body-centered tetragonal indium by optB86b-vdW → DOS within ~0.2 eV of E_F 0.434 states/eV per atom, avg. Fermi velocity v_F 15.29 10⁵ m/s, unscreened plasma energy averaged over polarisation directions 10.25 eV, ab-plane unscreened plasma frequency 10.29 eV, unscreened plasma frequency along c 10.17 eV, directionally averaged resistivity–mean free path product 7.426 10⁻¹⁶ Ω m² [experimental value: plasma energy 10.9 eV (unrestricted Drude plus two-Lorentz fit)]
Zr3Se2 in I4/mmm by r2SCAN+rVV10 → DOS within ~0.2 eV of E_F 0.317 states/eV per atom
orthorhombic Cu₂CdPbS₂Te₂ in Fmm2, under 2 GPa by HSE06 → DOS within ~0.2 eV of E_F 0.042 states/eV per atom
cubic TiNi₂Al in Fm-3m by r2SCAN → DOS within ~0.2 eV of E_F 0.819 states/eV per atom, avg. Fermi velocity v_F 3.233 10⁵ m/s
W2Ta in Cmcm, on the lattice of W2Mo by optB86b-vdW → DOS within ~0.2 eV of E_F 0.385 states/eV per atom
hexagonal Pt₂Te in P6₃/mmc by HSE06 → DOS within ~0.2 eV of E_F 0.398 states/eV per atom
half-Heusler LiInGe in F-43m by optB88-vdW → DOS within ~0.2 eV of E_F 0.051 states/eV per atom
tetragonal Ti₄PdAg₃ in P4/mmm, constrained to the Sc₄PdAg₃ lattice by PBEsol → DOS within ~0.2 eV of E_F 1.371 states/eV per atom, spin polarisation of the electronic states near the Fermi level 22.24 %, highest spin moment of any atom 0.884 Bohr magnetons
tetragonal ZrNbSi₂Sb₂ in P4mm by r2SCAN → DOS within ~0.2 eV of E_F 0.278 states/eV per atom
cubic ScPtPdIn in F-43m, -3.6% (111) biaxial strain, out-of-plane dimension fixed by mBEEF → DOS within ~0.2 eV of E_F 0.419 states/eV per atom, avg. Fermi velocity v_F 7.212 10⁵ m/s, E_strain 51.75 meV atom⁻¹, average in-plane stress (tensile positive) -14.42 GPa
CsCl-type RhIn, +0.8% equibiaxial strain in (110) by OFR2 → DOS within ~0.2 eV of E_F 0.604 states/eV per atom, avg. Fermi velocity v_F 4.017 10⁵ m/s, E_strain 1.368 meV atom⁻¹, average in-plane stress (tensile positive) 1.792 GPa
monoclinic Nb₄C₂SeSTe₂ in Cm, +1.5% equibiaxial strain in (100) by r2SCAN+D3(BJ) → DOS within ~0.2 eV of E_F 0.180 states/eV per atom, E_strain 6.967 meV atom⁻¹, average in-plane stress (tensile positive) 4.103 GPa
orthorhombic Ca₂MgPd₂ in Immm by PBEsol → DOS within ~0.2 eV of E_F 0.417 states/eV per atom
Ti2ZnGa3 in R-3m, on the lattice of Zr2ZnGa3 by LDA → DOS within ~0.2 eV of E_F 0.693 states/eV per atom
tetragonal CaAgZnSi₂ in I-4m2, +3% equibiaxial strain in (001) by WC → DOS within ~0.2 eV of E_F 0.233 states/eV per atom
trigonal Ga₃NPSb in P3m1 by HISS (remark: doubtful) → DOS within ~0.2 eV of E_F 0.068 states/eV per atom
LaRh2Zn3 in P6/mmm, -1% uniaxial strain along [1-100] by HISS → DOS within ~0.2 eV of E_F 0.487 states/eV per atom, E_strain 0.411 meV atom⁻¹, stress along the uniaxial loading direction (positive for tension) -0.719 GPa
Zr4SiC2P in P-6m2 by HSE06 → DOS within ~0.2 eV of E_F 0.277 states/eV per atom
orthorhombic V₄C₃ in Cmmm by vdW-DF2 → DOS within ~0.2 eV of E_F 0.611 states/eV per atom
Ni8Sn in I4/mmm by HSE03 (remark: doubtful: it relaxed to a cell whose proportions differ from the given one's by over 8%) → DOS within ~0.2 eV of E_F 0.374 states/eV per atom, spin polarisation of the electronic states near the Fermi level -23.88 %, highest spin moment of any atom 0.819 Bohr magnetons
trigonal MoVS₂Se₂ in P3m1, under 1 GPa by PBEsol+SOC → DOS within ~0.2 eV of E_F 0.328 states/eV per atom, highest spin moment of any atom 0.696 Bohr magnetons, maximum absolute local orbital moment 0.001 Bohr magnetons
rhombohedral VPbO₂ in R-3m, [11-20] axis strained uniaxially by -1% by r2SCAN (remark: doubtful: the cells may be in different spin or electronic states, so their differences needn't come from the stated change) → DOS within ~0.2 eV of E_F 0.409 states/eV per atom, avg. Fermi velocity v_F 3.854 10⁵ m/s, spin polarisation of the electronic states near the Fermi level 81.64 %, E_strain -15.23 meV atom⁻¹, stress along the uniaxial loading direction (positive for tension) 1.447 GPa
NbMoSi2 in P3m1, on the lattice of NbMoAs2 by HSE12s → DOS within ~0.2 eV of E_F 0.385 states/eV per atom
hexagonal Ti₂RhPtGa₂ in P-6m2 by LDA → DOS within ~0.2 eV of E_F 0.611 states/eV per atom
monoclinic AgIn₄Sb in C2/m by optB86b-vdW → DOS within ~0.2 eV of E_F 0.450 states/eV per atom
tetragonal HgHf₂Ti in P4/mmm, constrained to the MgHf₂Ti lattice by LDA (remark: doubtful) → DOS within ~0.2 eV of E_F 0.766 states/eV per atom
tetragonal nickel germanide in P4/nmm, -3% equibiaxial strain in (110) by HISS → DOS within ~0.2 eV of E_F 0.212 states/eV per atom, avg. Fermi velocity v_F 8.525 10⁵ m/s, E_strain 31.90 meV atom⁻¹, average in-plane stress (tensile positive) -14.68 GPa
Ti3Co2Ir3 in P-62m by MS-PBEl → DOS within ~0.2 eV of E_F 0.895 states/eV per atom
Cu in Fm-3m by r2SCAN+D3(BJ) → DOS within ~0.2 eV of E_F 0.281 states/eV per atom, avg. Fermi velocity v_F 11.46 10⁵ m/s, unscreened plasma energy averaged over polarisation directions 9.370 eV, directionally averaged resistivity–mean free path product 6.461 10⁻¹⁶ Ω m² [experimental value: plasma energy 9.3 eV (bulk, Drude parameter)]
cubic AuNi in Pm-3m by r2SCAN+rVV10 → DOS within ~0.2 eV of E_F 1.205 states/eV per atom, avg. Fermi velocity v_F 2.869 10⁵ m/s
AgCuAl2 in Cm by vdW-DF3-opt2 → DOS within ~0.2 eV of E_F 0.329 states/eV per atom, avg. Fermi velocity v_F 9.340 10⁵ m/s
rhombohedral CuZn₅ in R32 by r2SCAN+rVV10 → DOS within ~0.2 eV of E_F 0.153 states/eV per atom